First-principles data

When Hf4Ir4Co4Zn3In (space group P-43m) is calculated with DFT-r2SCAN (remark: doubtful: it includes the strain energy of another functional's geometry), the ΔHf is -0.56 eV/atom. We ran DFT-PBEsol on Fe5CoRh2 (space group I4/mmm) and found that its density of electronic states g(E) within roughly 0.4 eV on either side of the Fermi level is 0.806 states/eV per atom, its spin polarization around the Fermi energy is -50.48 %, its largest single-site spin moment (m_max) is 2.893 μB, its magnetocrystalline anisotropy per atom (positive favours an easy axis over an easy plane) is 0.034 meV/atom, its volumetric magnetocrystalline anisotropy Kmc (positive for easy axis, negative for easy plane) is 0.446 MJ/m³ and its orbital magnetic moment μL of the most magnetic species is 0.061 μB. We ran DFT (LDA) on a freestanding sheet of AlGeTe3 (space group Cmc21) (1L) and found that its density of electronic states g(E) within roughly 0.2 eV on either side of the Fermi level is 0.422 states/eV per atom. We ran DFT-HSE06 on the Nb2CoNi3(10-10) surface (space group P63/mmc) (d_slab = 12.3 Å) and found that its calculated bandgap energy is 0.00 eV. When the Rh2CuAl(110) surface (space group Fm-3m) (d_slab = 10.4 Å) is calculated with DFT-HSE06, the calculated bandgap energy is 0.00 eV. When the Hf6CoPd2(010) surface (space group Amm2) (d_slab = 6.9 Å) is calculated with DFT-HSE06, the density of electronic states g(E) within roughly 0.2 eV on either side of the Fermi level is 0.823 states/eV per atom. We ran r2SCANh on neutral V_Mn in namansilite (NaMnSi2O6) (calculated in a cell of 40 atoms) and found that its calculated widest gap in the density of states around EF is 1.492 eV, its calculated energy separation between the highest filled and lowest empty states is 1.492 eV, its cell spin magnetic moment is 9 μB and its largest single-site spin moment (m_max) is 2.667 μB. When neutral Si_Co in Cu2CoSiO5 (space group C2/m) (calculated in a cell of 36 atoms) is calculated with vdW-DF2 (remark: doubtful: the moment doesn't fit the electron count, so bands are partly filled on this k-mesh), the cell spin magnetic moment is 13.13 μB and the largest single-site spin moment (m_max) is 2.578 μB. We ran PET-OMat-S (machine-learned potential) on vanadium at the Mn position in TiNbMnRu (space group P4mm) (on 1 of 8 sublattice sites) and found that its substitution energy is 0.50 eV. We ran SOGGA on a neutral H interstitial in Cu2Ni3Ge2 (space group R-3m) (28-atom cell, from the pure elements) (remark: doubtful: it includes the strain energy of another functional's geometry) and found that its energy of formation is 0.19 eV. When neutral As_Al (site 1 of 2) in Ga6Al2P3As5 (space group Pm) (calculated in a cell of 32 atoms) is calculated with DFT-HSE06, the calculated widest gap in the density of states around EF is 0.304 eV and the calculated energy separation between the highest filled and lowest empty states is 0.184 eV. When the (001) surface of LaFeAl4 (space group Pmma) (6.9 Å film) is calculated with DFT-r2SCAN, the average nearest-neighbor distance ⟨dNN⟩ is 2.598 angstrom, the film thickness measured between the outermost atomic centers is 5.339 angstrom and the smallest interatomic separation is 2.354 angstrom. We ran r2SCAN+D3(BJ)-ATM on the CrB-type YSi(001) surface (d_slab = 22.8 Å) and found that its work function Φ is 3.11 eV. We ran DFT-PBEsol on the (10-10) surface of KYTe2 (space group R-3m) (7.7 Å film) and found that its VBM depth below vacuum is 4.46 eV. When In substituting for Al (next to 4 Ag and 8 Al) in NiAgAl3 (space group I4mm) (1 in 15) is calculated with DFT-HSE06, the density of electronic states g(E) within roughly 0.4 eV on either side of the Fermi level is 0.322 states/eV per atom. When BaAl2Ti2O8 (space group P-3) is calculated with HSEsol+SOC, the average electron effective mass is 0.63 m_0. When neutral N_As in In2AlN2As (space group Imm2) (30-atom supercell, referenced to the pure elements) is calculated with r2SCAN+SOC (remark: doubtful: it includes the strain energy of another functional's geometry), the energy of formation is -0.11 eV. We ran MVS on the Mg5Au6Ga(001) surface (space group Immm) (d_slab = 20.8 Å) and found that its work function Φ is 4.11 eV. When As_N in AgNCO (space group R-3) (on 1 of 12 sublattice sites) is calculated with TPSS, the calculated energy separation between the highest filled and lowest empty states is 1.232 eV. We ran DFT-PBEsol on La_K in KNbO3 (space group Pm) (on 1 of 6 sublattice sites) (remark: doubtful) and found that its substitution energy is -3.45 eV. When the (11-20) surface of FeCoPtNi (space group R3m) (6.5 Å film) is calculated with DFT-PBEsol, the density of electronic states g(E) within roughly 0.2 eV on either side of the Fermi level is 1.181 states/eV per atom, the spin polarization around the Fermi energy is -58.60 % and the largest single-site spin moment (m_max) is 2.981 μB. We ran DFT-HSE06 on Ga_Cd (site 1 of 2) in CdTiO3 (space group Pmc21) (on 1 of 8 sublattice sites) and found that its calculated widest gap in the density of states around EF is 3.522 eV and its calculated energy separation between the highest filled and lowest empty states is 0.000 eV. When undoped CdTiO3 (Pnma) is measured, the band gap is 2.8 eV (powder, diffuse reflectance). When Pd2AgCuIn (space group R3m) is calculated with DFT-r2SCAN, the density of electronic states g(E) within roughly 0.2 eV on either side of the Fermi level is 0.400 states/eV per atom. When Ti substituting for V in FeV2O4 (space group Fd-3m) (1 in 8) is calculated with DFT-r2SCAN, the substitution energy is -1.41 eV. We ran DFT-r2SCAN on CrAl7 (space group Fm-3m) and found that its density of electronic states g(E) within roughly 0.4 eV on either side of the Fermi level is 0.398 states/eV per atom, its spin polarization around the Fermi energy is 6.54 % and its largest single-site spin moment (m_max) is 3.390 μB. When the (10-10) surface of Sc3AgIn2 (space group P-3m1) (4.3 Å film) is calculated with DFT-HSE06, the density of electronic states g(E) within roughly 0.2 eV on either side of the Fermi level is 0.789 states/eV per atom. We ran PET-OMat-S+D3(BJ) (machine-learned potential) on neutral V_P (4-fold site) in SrP4 (space group P21/c) (in the phosphorus-rich limit, using a cell of 30 atoms) and found that its energy of formation is 1.02 eV. We ran DFT-PBEsol on Ge (space group R-3m) and found that its volume per atom is 19.0 Å^3/atom. In the lab, Ge (Fd-3m) shows a volume of 22.63 Å³/atom (diffraction). We ran DFT-HSE06 on the SrCa2N2(11-20) surface (space group P-3m1) (d_slab = 11.8 Å) and found that its average nearest-neighbor distance ⟨dNN⟩ is 2.374 angstrom, its film thickness measured between the outermost atomic centers is 10.05 angstrom and its smallest interatomic separation is 2.256 angstrom. When the (110) surface of GaAlNP (space group Pmc21) (6.1 Å film) is calculated with DFT-HSE06, the VBM depth below vacuum is 6.20 eV. When neutral V_Al (site 1 of 3) in Ca2PdZn3Al4 (space group P-4m2) (calculated in a cell of 30 atoms) is calculated with r2SCAN+SOC, the density of electronic states g(E) within roughly 0.4 eV on either side of the Fermi level is 0.463 states/eV per atom. We ran MACE-MPA-0 (machine-learned potential) on the Au3AgZn4(11-20) surface (space group R-3m) (d_slab = 4.4 Å) and found that its surface formation energy is 0.61 J/m².